Compound; Symmetry; System; Theory; Result; expt.
Ga4As4H4IBr3; #6; -; hybrid DFT (HSE06); computed electronic band gap Eg with SOC included 1.44 eV; -
AlIrSi; #41; temperature: 300, carriers: holes, doping: 19; DFT (r2SCAN); computed electronic band gap Eg with SOC included 0.67 eV; -
Ti2Cu3Na6GeO12; #2; -; r2SCAN+U; computed electronic band gap Eg with SOC included 2.13 eV; -
1T-SnSe2; P-3m1; temperature: 300, carriers: holes, doping: 20; r2SCAN's bands with HSE06's correction to the gap (with spin-orbit coupling); computed electronic band gap Eg with SOC included 0.97 eV; band gap 1.0 eV
MgZnAsI; P-3m1; temperature: 900, carriers: electrons, doping: 19; r2SCAN's bands with HSE06's correction to the gap (with spin-orbit coupling); computed electronic band gap Eg with SOC included 1.46 eV; -
YMg3Sb5Se6S6; Cm; -; r2SCANh; "computed electronic band gap Eg with SOC included 2.08 eV; crystal density 4.25 g/cm³; E_compound − E_competing phases 46 meV per atom"; -
B2O3; Pbcn; temperature: 300, bands: hse06, carriers: electrons, doping: 19; derived from HSE06 and from r2SCAN's bands fitted to HSE06's (with spin-orbit coupling); computed electronic band gap Eg with SOC included 10.58 eV; B2O3 (phase not stated): band gap 9.0 eV
La3AlTe6; Cmc21; temperature: 900, carriers: holes, doping: 19; r2SCAN's bands with HSE06's correction to the gap (with spin-orbit coupling); computed electronic band gap Eg with SOC included 1.66 eV; -
PdBe2S3; #115; -; hybrid DFT (HSE06); "computed electronic band gap Eg with SOC included 2.27 eV; E_compound − E_competing phases 9 meV per atom"; -
Lu2Sc2C3; I213; temperature: 600, carriers: holes, doping: 19; r2SCAN's bands with HSE06's correction to the gap (with spin-orbit coupling); computed electronic band gap Eg with SOC included 1.13 eV; -
AlGa12InN14; #146; -; derived from HSE06 and from r2SCAN's bands fitted to HSE06's (with spin-orbit coupling); computed electronic band gap Eg with SOC included 2.88 eV; -
ordoñezite (ZnSb2O6); -; -; derived from HSE06 and from r2SCAN's bands fitted to HSE06's (with spin-orbit coupling); computed electronic band gap Eg with SOC included 2.77 eV; band gap 3.35 eV (powder, UV-vis diffuse reflectance)
ordered BaHf0.125Ti0.875O3; #107; -; hybrid DFT (HSE06); computed electronic band gap Eg with SOC included 3.34 eV; -
Au3Rb4Br; #229; gap: G0W0, wavelength: 589, thickness: 500; G0W0 from r2SCAN (with r2SCAN's spin-orbit coupling added); "computed electronic band gap Eg with SOC included 2.78 eV; computed difference between the minimum direct and fundamental band gaps including spin–orbit coupling 0.00 eV"; -
ordered Cu2MgHf0.5Ti0.5O4; #5; -; hybrid DFT (HSE06); "computed electronic band gap Eg with SOC included 2.97 eV; crystal density 5.69 g/cm³; E_compound − E_competing phases 19 meV per atom"; -
ordered Ba0.25Sr1.75GaNbO6; #81; -; PBE0; "computed electronic band gap Eg with SOC included 5.72 eV; crystal density 6.02 g/cm³; E_compound − E_competing phases 5 meV per atom"; -